DFT results

PBE+D3(BJ) predicts that a Te atom occupying a P lattice site (Te_P) in wurtzite BP [P6₃mc] (1 in 18) has a calculated max. energy gap near E_F of 1.082 eV and a calculated occupied-unoccupied gap of 0.000 eV. In the lab, undoped BP (adamantine, F-43m) shows a band gap of 2.0 eV (300 K).

DFT (PBEsol) predicts that neutral Sc on the In site (Sc_In) in Sc₂InN₃ [C2/m] (24-atom cell) has a mean radial displacement of the defect's first coordination shell (positive outward) of -0.051 angstrom and a largest host-atom relaxation distance of 0.082 angstrom.

DFT (PBEsol) predicts that a (100)-cut slab of Y₃Au₂ (about 8 Å thick) has an a-axis length of 3.753 angstrom, a b lattice parameter of 8.055 angstrom, an average distance from each atom to its closest neighbor of 2.904 angstrom and a thickness excluding van der Waals radii of 6.270 angstrom.

PW91 gives a neutral Ti vacancy in TiSi2C3 [I-4m2] (54-atom cell, from the pure elements) (remark: doubtful: it includes the strain energy of another functional's geometry) a defect formation energy of 6.76 eV.

vdW-DF-C09 gives a (001)-oriented surface of CrB-type NbB [Cmcm] (6.3 Å film) an electron work function of 3.51 eV. In experiments on NbB (Cmcm), the work function is 3.61 eV (298 K).

r2SCAN+D3(BJ) predicts that an As atom occupying a S lattice site (As_S) (site 1 of 4) in Zr₃PtS₄Te₄ [Pm] (1 in 8) has a density of states within about 0.4 eV of the Fermi energy of 0.245 states/eV per atom.

GFN1-xTB (tight binding) gives Al3InPAs3 [Pmm2] an atomic volume of 22.5 A^3/atom.

DFT (PBEsol) predicts that Sc2Ni2Sn [P4/mbm] has an a-axis length of 7.008 angstrom and a cell parameter along the c axis of 3.356 angstrom. When it is measured, a = 7.093, c = 3.38 Å (diffraction).

DFT (PBEsol) gives PdTe₂ [Pa3̄] a formation energy per atom of -0.34 eV atom⁻¹. When PdTe2 (P-3m1) is measured, the formation enthalpy is -75.75 kJ/mol, or -0.2617 eV/atom (298.15 K, solution calorimetry).

HSE06 hybrid DFT predicts that a free-standing 2D crystal of HfSnS₄ [C2/m] (2 layers) has an ionization potential of 7.18 eV.

DFT (PBEsol) gives a neutral Al vacancy (V_Al) in ordered In₀.₇₅Al₀.₂₅P₀.₅Sb₀.₅ [R3m] (32-atom cell, from the pure elements) (remark: doubtful) a defect formation energy of 1.62 eV.

DFT (PBEsol) predicts that the (0001) surface of hcp Co [P63/mmc] (5.9 Å film) has an electron work function of 5.16 eV. As measured, it has a work function of 5.1 eV (hcp, (0001) face, 300 K, photoemission).